Simulation summary

trigonal Br$_{6}$NaPbTl (P312) / r2SCAN meta-GGA / average ε$_{∞}$ 3.988 / static refractive index n(0) averaged over directions 1.997
Ca2IrCuN2 (Pmmm) / DFT (PBEsol) / longitudinal sound speed in the polycrystalline material 5.452 km/s / v$_{t}$ (polycrystal) 2.971 km/s / θ$_{D}$ from elastic constants 395.0 K
trigonal Nb$_{2}$S$_{8}$TaW (P3m1) / HSE06+D3(BJ) / N(E) within ~0.4 eV of E$_{F}$ 0.433 states/eV per atom
rhombohedral As$_{4}$Ga$_{7}$P$_{3}$ (R3m) / HSE06 hybrid DFT / calculated VBM–CBM gap 1.7 eV
InGaS3 (P63/mmc) / r2SCAN+D3(BJ) / calculated VBM–CBM gap 0.4 eV; vs experimental value: InGaS3 (P61): band gap = 2.73 eV (imaging spectroscopic ellipsometry)
LaLuCu2O2Se2 (P4mm) / PBEsol+D3(BJ) / calculated VBM–CBM gap 0.9 eV
tetragonal Cu$_{5}$NiPt$_{2}$ (I4/mmm) / PET-OMAD-S (machine-learned potential) / average volume per atom 12 Å^3/atom
PVO4 (I41/amd) / DFT (PBEsol) / N(E) within ~0.4 eV of E$_{F}$ 0.375 states/eV per atom / spin polarization P close to the Fermi level 100 % / maximum local spin moment 1.712 Bohr magnetons; vs experimental value: PVO4 (Cmcm): ordered moment = 0.8 μB (for V, 2 K, neutron powder diffraction)
tetragonal Rh$_{2}$SnY (I4/mmm), under +4.5% shear between [110] and [001] / r2SCAN meta-GGA / N(E) within ~0.2 eV of E$_{F}$ 0.376 states/eV per atom / avg. Fermi velocity v$_{F}$ 5.650 10⁵ m/s / elastic strain energy 7.584 meV per atom / shear stress τ 2.988 GPa
hexagonal Ag$_{3}$Mg (P6$_{3}$/mmc) / r2SCAN meta-GGA / N(E) within ~0.2 eV of E$_{F}$ 0.253 states/eV per atom
monoclinic CuIrS$_{2}$ (P2$_{1}$/m) / r2SCAN meta-GGA (remark: doubtful) / average electron effective mass 0.37 m0
hexagonal IrMgP (P$\bar{6}$m2) / DFT (PBEsol) / min. optical phonon freq. at Γ (imag. as negative) 171.7 cm^-1